Simulation summary

formula, space group, case, method, remark, result, experiment
Bi₂Ge₃O₉, P6₃/m, -, r2SCAN+D3(BJ), -, unit-cell edge length a 6.966 Å; c-axis lattice parameter 9.829 Å, "a = 7.006, c = 9.786 Å (diffraction)"
HgLaPd, P31m, -, DFT-r2SCAN, -, unit-cell edge length a 7.822 Å; c-axis lattice parameter 4.039 Å, -
CuMoO4-III, P-1, "C substituting for O (next to 2 Cu and 1 Mo), 1 in 16", DFT-PBEsol, not the ground state, unit-cell edge length a 4.686 Å; lattice parameter b 4.868 Å; c-axis lattice parameter 5.857 Å; average nearest-neighbor distance at the 3-coordinate dopant site 1.947 Å; relative change in mean atomic volume 0.234 %, -
Ca₂Pd₃Si, R-3m, -, DFT-r2SCAN, -, unit-cell edge length a 5.602 Å; c-axis lattice parameter 12.04 Å, -
ordered Sn₀.₃₁₂₅Si₀.₁₈₇₅Ge₀.₅, Pm, -, DFT-r2SCAN, -, "unit-cell edge length a 7.215 Å; lattice parameter b 4.149 Å; c-axis lattice parameter 13.78 Å; ∠(a, c) of the conventional cell 90.02 deg", -
NbMo3N4, P3m1, -, DFT-r2SCAN, -, unit-cell edge length a 2.867 Å; c-axis lattice parameter 22.91 Å, -
GeIrLa₂, -, "(100)-oriented film, ≈11-Å-thick layer, indices in the ordered crystal's lattice basis", DFT-PBEsol, -, unit-cell edge length a 4.163 Å; lattice parameter b 8.451 Å; nearest-neighbor distance averaged over all atoms 2.806 Å; thickness d from the bottommost to the topmost atom 9.305 Å, -
Pd5AgSi, P4/mmm, "Pb substituting for Ag, 1 in 4", DFT-r2SCAN, -, unit-cell edge length a 3.965 Å; c-axis lattice parameter 6.938 Å; average nearest-neighbor distance at the 12-coordinate dopant site 2.866 Å; relative change in mean atomic volume 1.229 %, -
full-Heusler HfNi2Sn, Fm-3m, -, DFT-r2SCAN, -, unit-cell edge length a 6.228 Å; calculated density 11.40 g/cm³; nearest-neighbor distance averaged over all atoms 2.697 Å; average distance from Ni to its 8 nearest neighbors 2.697 Å, "a = 6.237 Å (AlCu2Mn type, powder), density = 11.35 g/cm³ (AlCu2Mn type, powder, X-ray density)"
CdGa₂O₄, P-42m, "Zn-on-Ga substitution, 1/8 substitution", DFT-r2SCAN, -, unit-cell edge length a 4.343 Å; c-axis lattice parameter 5.249 Å; average nearest-neighbor distance at the 4-coordinate dopant site 1.935 Å; relative change in mean atomic volume 0.630 %, -
TiNiC, P-62m, -, DFT-r2SCAN, -, unit-cell edge length a 5.636 Å; c-axis lattice parameter 3.161 Å, -
GeHfO3, R3m, "Ag substituting for Ge, 1 in 7", DFT-r2SCAN, -, unit-cell edge length a 5.769 Å; c-axis lattice parameter 7.345 Å; average nearest-neighbor distance at the 3-coordinate dopant site 2.571 Å; relative change in mean atomic volume 0.333 %, -
B2 AuCs, -, "Cu-on-Au substitution, 1/16 substitution", DFT-r2SCAN, -, unit-cell edge length a 4.280 Å; average nearest-neighbor distance at the 8-coordinate dopant site 3.723 Å; relative change in mean atomic volume 0.068 %, -
O₃SrV, P2₁/m, "Nb-on-vanadium substitution, 1/6 substitution", DFT-r2SCAN, -, unit-cell edge length a 5.874 Å; lattice parameter b 4.020 Å; c-axis lattice parameter 6.979 Å; average nearest-neighbor distance at the 5-coordinate dopant site 1.928 Å; relative change in mean atomic volume 2.212 %, -
Ge₃Mo₅Si₃Ti₅, Cm, -, DFT-r2SCAN, -, unit-cell edge length a 9.103 Å; lattice parameter b 9.090 Å; c-axis lattice parameter 7.370 Å, -
CoSe₂Ti₃Zr₃, P-62m, -, DFT-r2SCAN, -, unit-cell edge length a 7.155 Å; c-axis lattice parameter 3.508 Å, -
Ba2PdO2F2, I4/mmm, "Rb substituting for Ba, 1 in 10", DFT-r2SCAN, -, unit-cell edge length a 4.128 Å; c-axis lattice parameter 14.26 Å; average nearest-neighbor distance at the 8-coordinate dopant site 2.886 Å; relative change in mean atomic volume 0.304 %, -
Cr₃Hf₂W, R-3m, -, DFT-r2SCAN, -, unit-cell edge length a 5.067 Å; c-axis lattice parameter 12.58 Å, -
S₈V₅, C2/m, "F-on-S substitution (site 2 of 3), 1/16 substitution", DFT-r2SCAN, -, unit-cell edge length a 11.32 Å; lattice parameter b 6.881 Å; c-axis lattice parameter 8.046 Å; average nearest-neighbor distance at the 3-coordinate dopant site 2.140 Å; relative change in mean atomic volume 3.868 %, -
FeTaTi, Imma, -, DFT-r2SCAN, -, unit-cell edge length a 5.209 Å; lattice parameter b 4.971 Å; c-axis lattice parameter 6.966 Å; calculated density 10.48 g/cm³; nearest-neighbor distance averaged over all atoms 2.621 Å; average distance from Ti to its 6 nearest neighbors 2.538 Å, -
wurtzite AsIn, P6₃mc, "Hf-on-In substitution, 1/18 substitution", DFT-r2SCAN, -, unit-cell edge length a 4.329 Å; c-axis lattice parameter 7.063 Å; average nearest-neighbor distance at the 4-coordinate dopant site 2.599 Å; relative change in mean atomic volume 0.662 %, -
Ca₂P₃Rh₇Sc, I-4m2, -, DFT-r2SCAN, -, unit-cell edge length a 4.004 Å; c-axis lattice parameter 26.16 Å, -
Nb₂O₆Sr, C2/m, "S-on-O substitution (site 1 of 3), 1/18 substitution", DFT-r2SCAN, -, unit-cell edge length a 10.16 Å; lattice parameter b 3.848 Å; c-axis lattice parameter 7.863 Å; mean distance between the dopant and the closest atom 2.266 Å; relative change in mean atomic volume 4.266 %, -
Al₃Ti, I4/mmm, "Nb-on-Al substitution (site 3 of 5), 8.33% Nb-doped", DFT-r2SCAN, -, unit-cell edge length a 3.902 Å; c-axis lattice parameter 33.05 Å; average nearest-neighbor distance at the 12-coordinate dopant site 2.822 Å; relative change in mean atomic volume 0.991 %, -